Calculated properties

* Ag<sub>9</sub>InSnBi (space group P3m1), +2% biaxial strain in the (0001) plane: PBE lattice constant a 6.202 Å, lattice constant c 7.290 Å, density 9.664 g/cm³, mean distance to the nearest neighbour 2.976 Å, shortest distance from Sn to its first shell of neighbours 2.975 Å, longest distance from Sn to its first shell of neighbours 3.102 Å
* Y<sub>2</sub>ScInN<sub>4</sub> (space group C2/m): PBEsol lattice constant a 10.92 Å, lattice constant b 3.346 Å, lattice constant c 5.808 Å, density 6.251 g/cm³, mean distance to the nearest neighbour 2.318 Å, β of the conventional cell 99.76 °
* NbTi3O8 (space group C222): PBE lattice constant a 5.466 Å, lattice constant b 9.725 Å, lattice constant c 5.467 Å, density 4.166 g/cm³, mean distance to the nearest neighbour 1.969 Å, shortest distance from O to its first shell of neighbours 1.947 Å
* hexagonal Li₄Eu₃TmSn₄ (space group P6₃mc): PBE+U lattice constant a 9.738 Å, lattice constant c 7.684 Å
* ordered CdS<sub>0.75</sub>Se<sub>0.25</sub> (space group Cm), -4.5% biaxial strain in the (001) plane: PBE lattice constant a 14.96 Å, lattice constant b 4.056 Å, lattice constant c 7.545 Å, density 5.014 g/cm³, mean distance to the nearest neighbour 2.550 Å, shortest distance from S to its first shell of neighbours 2.533 Å
* InGaPSb (space group Pmm2), -1.2% biaxial strain in the (100) plane: PBE lattice constant a 4.286 Å, lattice constant b 4.264 Å, lattice constant c 6.050 Å, density 5.065 g/cm³, mean distance to the nearest neighbour 2.546 Å, shortest distance from Sb to its first shell of neighbours 2.636 Å
* PbSnO<sub>2</sub> (space group P4mm), -2% uniaxial strain along [001]: PBE+D3(BJ) lattice constant a 3.929 Å, lattice constant c 4.761 Å, density 8.088 g/cm³, mean distance to the nearest neighbour 2.256 Å, shortest distance from Sn to its first shell of neighbours 2.220 Å, longest distance from Sn to its first shell of neighbours 2.220 Å
* KLaTi<sub>2</sub>O<sub>6</sub> (space group I-42m): PBEsol lattice constant a 5.463 Å, lattice constant c 7.843 Å, density 5.246 g/cm³, mean distance to the nearest neighbour 2.078 Å, shortest distance from La to its first shell of neighbours 2.488 Å, longest distance from La to its first shell of neighbours 3.022 Å
* CrMoO<sub>6</sub> (space group P4/mmm), at 7.5 GPa: PBEsol lattice constant a 3.668 Å, lattice constant c 7.275 Å, density 4.140 g/cm³, mean distance to the nearest neighbour 1.807 Å
* TaVP (space group Pnma): PBE lattice constant a 6.433 Å, lattice constant b 3.392 Å, lattice constant c 7.697 Å
* Mn<sub>3</sub>Pd<sub>20</sub>P<sub>6</sub> (space group Fm-3m): PBE lattice constant a 12.07 Å; vs experiment: a = 11.956 Å
* Sr<sub>2</sub>HfTiO<sub>6</sub> (space group I4/m), -1% biaxial strain in the (001) plane: PBEsol lattice constant a 5.544 Å, lattice constant c 8.094 Å, density 6.642 g/cm³, mean distance to the nearest neighbour 2.087 Å, shortest distance from Ti to its first shell of neighbours 1.942 Å, longest distance from Ti to its first shell of neighbours 1.981 Å